{"formula": "VAl3Fe6Si2", "sg": "Cmmm, orthorhombic", "case": "+1.6% strain applied along the [001] axis", "xc": "HISS", "density of states within about 0.4 eV of the Fermi level [states/eV per atom]": 0.273, "energy relative to the unstrained cell [meV/atom]": 3.626, "uniaxial stress, positive in tension [GPa]": 6.621}
{"formula": "strontium orthoplumbate (Sr2PbO4)", "sg": "I4/mmm, tetragonal", "xc": "PBEsol", "volume [Å³/atom]": 16.1, "experiment": "Sr2PbO4 (Pbam): volume = 15.47 Å³/atom (diffraction)"}
{"formula": "AgPtZr", "sg": "I4mm, tetragonal", "xc": "MACE-MPA-0 (machine-learned potential)", "volume [Å³/atom]": 18.7}
{"formula": "HgSr2P2", "sg": "I4/mmm, tetragonal", "xc": "PBEsol", "energy of formation [eV/atom]": -0.82}
{"formula": "GaAlTe3", "sg": "Cc, monoclinic", "case": "(100)-plane biaxial strain: +1%", "xc": "r2SCAN", "volume [Å³/atom]": 33.1}
{"formula": "SnCa3F2", "sg": "Cmcm, orthorhombic", "case": "(001)-plane biaxial strain: +0.8%", "xc": "r2SCAN", "longest distance from F to its first shell of neighbours [Å]": 2.305, "strain normal to the (001) plane [%]": -0.486}
{"formula": "GeSc2Te4", "sg": "R3m, rhombohedral", "xc": "r²SCAN+rVV10", "lowest optical phonon at the zone centre (negative if imaginary) [cm⁻¹]": 29.26}
{"formula": "PbSiO4", "sg": "Cmmm, orthorhombic", "xc": "PBEsol", "remark": "without LO-TO splitting", "top optical phonon [cm-1]": 754}
{"formula": "Mg2Hg2Se3Te", "sg": "R3m", "xc": "r²SCANh", "volume [Å³/atom]": 29.3}
{"formula": "ZnZrSc2N", "sg": "P4/mmm, tetragonal", "xc": "LDA", "remark": "doubtful: it includes the strain energy of another functional's geometry", "energy of formation [eV/atom]": -1.11}
{"formula": "Rb4ClBr3", "sg": "Pm-3m", "case": "+2.4% uniaxial strain along [110]", "xc": "DD-RSH-CAM", "computed band gap [eV]": 7.84}
{"formula": "BaAg2SnS2Te2", "sg": "C2", "xc": "r2SCAN", "volume [Å³/atom]": 30.1}
{"formula": "NbMg4O5", "sg": "I4/m, tetragonal", "xc": "r2SCAN", "remark": "without LO-TO splitting", "top optical phonon [cm-1]": 573}
{"formula": "La2SeSCl2", "sg": "Pmn21, orthorhombic", "xc": "HSE06", "energy of formation [eV/atom]": -2.46}
{"formula": "VTiP", "sg": "Pmmn, orthorhombic", "xc": "MACE-MPA-0 (machine-learned potential)", "remark": "doubtful", "lowest optical phonon at the zone centre (negative if imaginary) [cm⁻¹]": 187.2}
{"formula": "Cd2Si2P3As", "sg": "C2", "xc": "r2SCAN", "mean distance from the Cd site to its 4 nearest neighbours [Å]": 2.590}